First-principles data

## (010) InNi2Sb surface [Pmn2_1], slab thickness = 12.2 Å
PBEsol results
DOS near EF (about ±0.2 eV): 0.538 states/eV per atom

## SnSi3O8 [Cmmm], neutral Si vacancy (site 2 of 2), 24-atom cell
PBEsol results
remark: doubtful: the cell isn't fully relaxed
calculated largest Eg near the Fermi energy: 3.571 eV
calculated gap between the highest occupied and lowest unoccupied levels: 0.000 eV

## (010) AlGa4InN6 surface [Cm], slab thickness = 14.7 Å
PBE results
ionisation energy: 6.01 eV

## CoLaSi [P4/nmm]
PBEsol results
DOS near EF (about ±0.4 eV): 0.680 states/eV per atom
degree of spin polarisation around EF: 13.66 %
highest spin moment of any atom: 0.353 μB

## AlGaO4Pb [Cc]
PBEsol results
mean Ga–neighbor distance (4 nearest neighbors): 1.844 Å
mean Al–neighbor distance (4 nearest neighbors): 1.768 Å

## 2H ε-gallium monoselenide, 2D sheet, layer count 3
PBE+D3(BJ) results
calculated minimum vertical band gap: 1.262 eV
lab value: bulk GaSe (2H epsilon layered hexagonal, P-6m2): smallest direct gap = 2.02 eV (300 K, optical absorption)

## CGeSn2 [R3m]
PET-OMat-S (machine-learned potential) results
remark: without LO-TO splitting
highest phonon wavenumber at q = 0 (without LO–TO splitting): 497 cm^-1

## ordered Sn0.25Si0.25Ge0.5 [P-4m2], neutral Sn self-interstitial, 32-atom cell, chemical potentials of the pure elements
LDA results
energy of formation: 2.88 eV